Computed values

formula	symmetry	case	theory	mean atomic volume [Å3/atom]	measured
NaAlSi	P4/nmm, #129	(001) in-plane biaxial strain of +0.75%	LDA	20.0	unstrained NaAlSi (P4/nmm): volume = 21.03 Å³/atom (diffraction)
Pb2STe	R-3m	-	RPBE	32.3	-